compound	symmetry	case	method	remark	result	experiment
CdZn₄S₅(1 0 0) surface	Imm2	thickness t = 5.8 Å	HSE06	-	computed band gap 3.32 eV	CdZn4S5 (alloy, F-43m): band gap 3.25 eV (film, 190 nm, optical absorption)
Ta2WGe3Si3	C2	Mn substituting for Ta, 1 in 6	HSE06	-	density of states within about 0.4 eV of the Fermi level 0.190 states/eV per atom	-
Li4AlGa3Se8	I-4m2	-	HSE06	-	computed band gap 2.39 eV	-
Sn₂Mo₂S₅Se₃	Cm	-	PET-MAD-S 1.6+D3(BJ) (machine-learned potential)	-	formation energy -0.52 eV per atom	-
Hf₃N₄(101̄1) surface	R3̄m	thickness t = 14.6 Å	SevenNet-0 (machine-learned potential)	-	surface energy 0.86 J/m²	-
CaRu₂Ga₅	C2/m	-	HSE06	-	computed band gap 0.00 eV	-
AuAl(0001) surface	P6₃/mcm	thickness t = 9.5 Å	HSE06	-	computed band gap 0.00 eV	bulk AuAl (phase not stated): band gap 0 eV (metallic, no gap)
La₈AgCu₂	C2/m	-	r²SCAN	-	density of states within about 0.4 eV of the Fermi level 1.009 states/eV per atom	-
HfPdSb(0 1 0) surface	Pnma	thickness t = 8.7 Å	MS-PBEl	-	work function 4.03 eV	-
KZnSb	P-6m2	Al substituting for Zn, 1 in 8	PBEsol	doubtful: the moment doesn't fit the electron count, so bands are partly filled on this k-mesh	net spin moment of the cell 0.555 μB; largest spin moment on one atom 0.062 μB	-
Nb₂Co₃Cu	Ama2	-	HSE12s	-	net magnetic moment 1.20 μB per atom	-
PtSnV2Se8	C2/m	sheet, 2 layers	rVV10	doubtful: the cells may differ in a second way, such as a distortion that only some of them made, so their differences needn't come from the stated change	net magnetic moment 0.16 μB per atom	-
Co₆Al₅Ge	Cmmm	copper substitutional on cobalt (CuCo) (14-fold site), 5.56% Cu-doped	HSE06	-	density of states within about 0.4 eV of the Fermi level 0.272 states/eV per atom; spin polarisation near the Fermi level 2.80 %; net spin moment of the cell 12.1 μB; largest spin moment on one atom 1.097 μB	-
InSnBr3	R-3	(0001) surface, 14.2 Å film	PBEsol	-	ionization potential 5.09 eV	-
RbLiTeCl6	P312	(11-20) surface, 6.6 Å film	r²SCAN	-	ionization potential 6.79 eV	-
Pb₂SnS₂Se(101̄0) surface	P3̄m1	thickness t = 10.9 Å	r²SCAN	-	surface energy 0.30 J/m²	-